{"compound": "OsTlOCl4", "space_group": "C2/m, monoclinic", "system": "(100) plane strained biaxially by +1%", "method": "DFT-HSE06", "DOS within ~0.2 eV of E_F [states/eV per atom]": 0.302}
{"compound": "TaNbVN3", "space_group": "P-6, hexagonal", "method": "r²SCAN+SOC", "DOS within ~0.2 eV of E_F [states/eV per atom]": 0.227}
{"compound": "Sc4As3Te", "space_group": "Cmmm, orthorhombic", "method": "DFT-r2SCAN", "DOS within ~0.2 eV of E_F [states/eV per atom]": 0.274}
{"compound": "Ti4TaCu3", "space_group": "P4/mmm, tetragonal", "method": "DFT-HSE06", "DOS within ~0.2 eV of E_F [states/eV per atom]": 0.728}
{"compound": "YScIn6", "space_group": "P4/mmm, tetragonal", "method": "MS0", "DOS within ~0.2 eV of E_F [states/eV per atom]": 0.513}
{"compound": "W3VC2N2", "space_group": "R-3m, rhombohedral", "method": "AM05", "DOS within ~0.2 eV of E_F [states/eV per atom]": 0.596}
{"compound": "Ti2VC3", "space_group": "P-3m1, trigonal", "method": "revTPSS", "DOS within ~0.2 eV of E_F [states/eV per atom]": 0.335}
{"compound": "ScRhCu4", "space_group": "F-43m", "system": "on the lattice of TiRhCu4", "method": "HISS", "DOS within ~0.2 eV of E_F [states/eV per atom]": 0.461}
{"compound": "Tb2O2S", "space_group": "P-3m1, trigonal", "method": "DFT-r2SCAN", "DOS within ~0.2 eV of E_F [states/eV per atom]": 2.510, "electron spin polarization in an energy window around E_F [%]": -100, "max. atomic spin moment m_s [μ_B]": 5.911, "observed": "ordered moment = 7.2 μB (single crystal, for Tb, 4.2 K, single-crystal neutron diffraction)"}
{"compound": "Sc2Ru3Ir", "space_group": "R-3m", "method": "AM05", "DOS within ~0.2 eV of E_F [states/eV per atom]": 0.894}
{"compound": "AlB2-type ScB2", "space_group": "P6/mmm, hexagonal", "system": "-1.5% strain applied along the [0001] axis", "method": "OFR2", "DOS within ~0.2 eV of E_F [states/eV per atom]": 0.289, "mean Fermi velocity ⟨v_F⟩ [10⁵ m/s]": 6.122, "energy difference ΔE with respect to the unstrained lattice [meV/atom]": 2.821, "longitudinal stress in uniaxial tension (+) or compression (−) [GPa]": -5.731}
{"compound": "ordered ScGa0.5Al1.5", "space_group": "Pmm2, orthorhombic", "method": "DFT-HSE06", "DOS within ~0.2 eV of E_F [states/eV per atom]": 0.307}
{"compound": "CrCo2Al", "space_group": "Fm-3m", "method": "DFT-r2SCAN", "DOS within ~0.2 eV of E_F [states/eV per atom]": 0.621, "mean Fermi velocity ⟨v_F⟩ [10⁵ m/s]": 2.088, "electron spin polarization in an energy window around E_F [%]": 92.06, "max. atomic spin moment m_s [μ_B]": 1.577}
{"compound": "FePd2Cu", "space_group": "P4/mmm, tetragonal", "method": "DFT-PBEsol", "DOS within ~0.2 eV of E_F [states/eV per atom]": 0.674, "mean Fermi velocity ⟨v_F⟩ [10⁵ m/s]": 4.460, "electron spin polarization in an energy window around E_F [%]": -50.86, "shear modulus (VRH average) [GPa]": 68.18, "Hill-averaged Young's modulus [GPa]": 182.4, "C11 [GPa]": 277.3}
{"compound": "CaWF6", "space_group": "Fm-3m, cubic", "method": "DFT (LDA)", "remark": "doubtful: the average over energy may be far from the value at the Fermi level itself, and can even change the other way", "DOS within ~0.2 eV of E_F [states/eV per atom]": 1.730}
{"compound": "Ti3Cr2", "space_group": "R-3m, rhombohedral", "system": "keeping the Ti3Mo2 lattice", "method": "DFT (LDA)", "DOS within ~0.2 eV of E_F [states/eV per atom]": 1.053}